First-principles data

- Bi1 Sb3 Te6 (010) [P2_1/m], 4.3-Å-thick slab: HSE06 theoretical smallest valence-to-conduction band gap at the same k-point 1.583 eV; vs lab value: bulk Bi1 Sb3 Te6 (alloy, R-3m): band gap = 0.17 eV (FTIR absorption edge)